scheelite-type lead molybdate by SCAN → B0 70 GPa; vs experimental value: bulk modulus 64 GPa (scheelite type, high-pressure unit-cell compression)
NaCl-type sodium iodide, at the r2SCAN+rVV10 geometry by RPA (remark: on PBEsol's orbitals, and not r²SCAN's) → B0 17 GPa; vs experimental value: bulk modulus 15.1 GPa (rocksalt, 293 K)
cubic sodium chlorate by RPBE → B0 17 GPa; vs experimental value: bulk modulus 25.9 GPa (single crystal, 298 K, from single-crystal elastic constants)
bixbyite lutetium oxide by PBEsol, Reuss's bound at 300 K, on the crystal relaxed again in that → B0 155 GPa; vs experimental value: bulk modulus 139 GPa (293 K)
Ru2CeSi2 (I4/mmm) by BLYP → B0 104 GPa
cubic Y2O3 (Ia-3) by r2SCAN+D3 → B0 152 GPa; vs experimental value: bulk modulus 145 GPa
cubic chromium nitride by optB86b-vdW → B0 263 GPa; vs experimental value: bulk modulus 257 GPa (powder, 300 K, synchrotron X-ray diffraction in a large-volume press)
phenacite (beryllium silicate) by r2SCAN → B0 187 GPa; vs experimental value: bulk modulus 201 GPa (phenakite, single crystal, isothermal, single-crystal XRD compression)